Benchmark for InTeI (P21/c)

Volume
- calculated, PBE+D3(BJ): 35.21 Å³/atom
- calculated, r2SCAN+rVV10: 38.99 Å³/atom
- calculated, HSE06+D3: 36.49 Å³/atom
- calculated, DFT-PBE: 45.3 Å³/atom
- calculated, r2SCAN+D3(BJ): 36.51 Å³/atom
- calculated, optB86b-vdW: 38.66 Å³/atom
- calculated, rev-vdW-DF2: 38.92 Å³/atom
- calculated, optB88-vdW: 37.04 Å³/atom
- calculated, PET-OMat-S+D3(BJ) (machine-learned potential): 35.32 Å³/atom
- experiment: 38.96 Å³/atom (diffraction)

Density
- calculated, optB86b-vdW: 5.29 g/cm³
- calculated, r2SCAN+rVV10: 5.24 g/cm³
- calculated, DFT-PBE: 4.51 g/cm³
- calculated, HSE06+D3: 5.6 g/cm³
- calculated, PBE+D3(BJ): 5.842 g/cm³
- calculated, rev-vdW-DF2: 5.25 g/cm³
- calculated, r2SCAN+D3(BJ): 5.599 g/cm³
- experiment: 5.07 g/cm³ (monoclinic, experimental density, not X-ray)